First-principles data

Formula	Space group	System	Theory	Remark	Magnetization M [μ_B/atom]	experimental value
Ni2Pd7VNb2	Pmmn	-	DFT-PBE	-	0.04	-
MoFePbO5	P-1	-	PBE+U	-	0.50	-
L12 PtFe3	Pm-3m	-	DFT (LDA)	-	0.00	saturation moment per atom 2.15 μB
MnCr2Sr3O9	P63/mmc	-	PBE+U	-	0.00	-
NaCl-type TbAs	-	under uniaxial strain of -0.5% in the [110] direction	DFT-PBEsol	-	2.99	-
PtCo5Fe4	Cmmm	under uniaxial strain of -0.5% in the [001] direction	DFT-PBEsol	-	1.93	-
NbV2TiO8	Cmm2	uniaxial ε_[001] = -3%, ε_⊥ = 0	DFT-PBEsol	-	0.25	-
Pt3Fe5	Im-3m	-	SCAN	-	2.11	-
InVCSn	P3m1	at 0.5 gigapascals	DFT (LDA)	-	0.10	-
rutile VO2	P42/mnm	-	BLYP	-	0.33	-
inverse Heusler Mn2CoGe	F-43m	-	DFT-PBEsol	doubtful	0.75	saturation moment per atom 0.7475 μB (polycrystal, 5 K, SQUID)
TaCrTe4	-	isolated sheet	DFT (r2SCAN)	-	0.47	-
Ga4Fe2WMoGe4	I-42m	-	DFT-PBE	-	0.40	-
tavorite-type FeSO4F	C2/c	-	PBE+U	-	0.00	-
VOCl	Pmmn	biaxially strained by +0.75% in the (001) plane	rVV10	-	0.67	-
MnAu	Pm-3m	on the lattice of MnZn	DFT (LDA)	-	1.63	-